We ran SevenNet-l3i5 (machine-learned potential) on Mn2Co (space group #164) (remark: doubtful) and found that its single-crystal elastic constant C44 is 26.62 GPa, its Poisson's ratio (Hill) is 0.349, its longitudinal acoustic velocity (polycrystalline average) is 5.691 km/s, its transverse acoustic velocity vT in polycrystalline form is 2.740 km/s and its Debye temperature (elastic) is 411.1 K.

We ran HSE06 hybrid DFT on HfTaNbCu (space group #216) and found that its bulk modulus is 157 GPa.

When TaVNi6 (space group #65) is calculated with HSEsol, the cell volume per atom is 11.1 Å^3/atom.

When Ru2CuPtO8 (space group #71) is calculated with OFR2, the N(E) within ~0.4 eV of EF is 0.631 states/eV per atom.

We ran r2SCAN meta-GGA on InCu2Sn4 (space group #166) (biaxially strained by -2% in the (11-20) plane) and found that its unit cell dimension c is 27.34 angstrom, its D_calc is 7.535 g/cm^3, its nearest-neighbor distance averaged over all atoms is 2.720 angstrom, its shortest In nearest-neighbour distance is 2.732 angstrom, its first-shell In bond distance (max.) is 3.100 angstrom and its strain perpendicular to the (11-20) plane is 2.313 %.

When ScYInGa (space group #99) (with the lattice vectors of LaYInGa) is calculated with GGA-PBEsol, the N(E) within ~0.2 eV of EF is 0.679 states/eV per atom, the average electron speed at the Fermi level is 3.808 10⁵ m/s, the free-carrier plasma energy averaged over all directions is 3.928 eV, the intraband plasma frequency ωp (E ∥ ab) is 4.031 eV, the unscreened plasma frequency along c is 3.713 eV and the direction-averaged ρλ is 15.89 10⁻¹⁶ Ω m².

We ran GGA-PBEsol on Cu6InAl (space group #187) and found that its N(E) within ~0.2 eV of EF is 0.321 states/eV per atom.

We ran HISS on La3As2Se (space group Immm) and found that its wavenumber of the lowest-lying optical phonon at the Brillouin zone centre (negative if imaginary) is 90.44 cm⁻¹.

We ran GGA-PBEsol on NbNi2 (space group #63) (remark: without LO-TO splitting) and found that its highest Γ-point phonon frequency is 245 cm⁻¹.

We ran DFT-LDA on Cs2TeS2 (space group Cmc21) and found that its cell volume per atom is 32.6 Å^3/atom.

When Mg2SnS3O (space group #8) is calculated with r2SCAN meta-GGA (remark: without LO-TO splitting), the highest Γ-point phonon frequency is 572 cm⁻¹.

We ran PET-MAD-S 1.6 (machine-learned potential) on Ta4WNb (space group #123) and found that its E_f is -0.04 eV/atom.

When CdZn3O4 (space group P-4m2) is calculated with PBE0, the computed bandgap energy is 2.48 eV. Measurements on CdZn3O4 (alloy, P63mc) find a band gap of 2.46 eV (film, near-band-edge luminescence).

When Sc3NiAl3Si2 (space group #189) is calculated with r2SCAN meta-GGA, the E_f is -0.78 eV/atom.

We ran r2SCAN meta-GGA on Ag3TaSSe3 (space group #160) (biaxially strained by -2.25% in the (0001) plane) and found that its E_strain is 2.569 meV atom⁻¹ and its ⟨σ∥⟩ (tension positive) is -0.618 GPa.

When K2Mg3SiP4 (space group C222) is calculated with optB88-vdW (remark: doubtful: it includes the strain energy of another functional's geometry), the E_f is -0.65 eV/atom.

When Fe3PdC (space group #221) is calculated with MS-PBEl, the cell volume per atom is 11.5 Å^3/atom.

When SnSi3 (space group R3m) (on the lattice of GeSi3) is calculated with r2SCAN meta-GGA, the wavenumber of the lowest-lying optical phonon at the Brillouin zone centre (negative if imaginary) is 36.02 cm⁻¹.

We ran HSE06 hybrid DFT on Sn2Mo2CGe3 (space group Pmm2) (remark: doubtful: it relaxed to a cell whose proportions differ from the given one's by over 8%) and found that its E_f is 0.76 eV/atom.

We ran HSE06 hybrid DFT on Ag2MnSiS3Se (space group #8) and found that its magnetic moment is 0.62 μB/atom.

When Ti2CS (space group #160) (with the lattice vectors of Hf2CS) is calculated with GGA-PBEsol (remark: doubtful: the average over energy may be far from the value at the Fermi level itself, and can even change the other way), the N(E) within ~0.2 eV of EF is 0.253 states/eV per atom.

We ran GGA-PBEsol on Rh2Al2Sn (space group #164) (with the lattice vectors of Rh2In2Sn) (remark: without LO-TO splitting) and found that its highest Γ-point phonon frequency is 233 cm⁻¹.

When ZnCd4SSe4 (space group Imm2) is calculated with Stillinger-Weber (force field), the cell volume per atom is 26.0 Å^3/atom.

We ran r2SCAN meta-GGA on TiAl3-type Pd3In (pressurized to 2.5 GPa) and found that its N(E) within ~0.2 eV of EF is 0.362 states/eV per atom and its average electron speed at the Fermi level is 7.262 10⁵ m/s.

We ran PET-MAD-S 1.6+D3(BJ) (machine-learned potential) on Al4Te3SeAt4 (space group P1) (at 2 GPa) and found that its cell volume per atom is 32.1 Å^3/atom.

When RbY2CsS4 (space group #187) is calculated with GGA-PBEsol, the wavenumber of the lowest-lying optical phonon at the Brillouin zone centre (negative if imaginary) is 46.62 cm⁻¹, the direction-averaged optical dielectric constant is 5.139, the direction-averaged n(0) is 2.267 and the ne − no is -0.182.

We ran HSE06 hybrid DFT on Au (space group #166) and found that its N(E) within ~0.2 eV of EF is 0.240 states/eV per atom.

When AgCaYF6 (space group #143) is calculated with GGA-PBEsol, the bulk modulus is 93 GPa.

We ran MACE-MPA-0 (machine-learned potential) on BaMg3O4 (space group Pm-3m) and found that its Debye temperature (elastic) is 496.6 K.

When SnGeSe4 (space group #12) (biaxially strained by -1.5% in the (100) plane) is calculated with rVV10, the wavenumber of the lowest-lying optical phonon at the Brillouin zone centre (negative if imaginary) is 54.18 cm⁻¹.

When HfTiSi2O8 (space group I-4m2) is calculated with r2SCAN0+SOC, the computed bandgap energy is 5.42 eV.

We ran QSGW on InScO3 (space group #74) (with the lattice vectors of YScO3) and found that its computed Eg (direct) is 3.621 eV.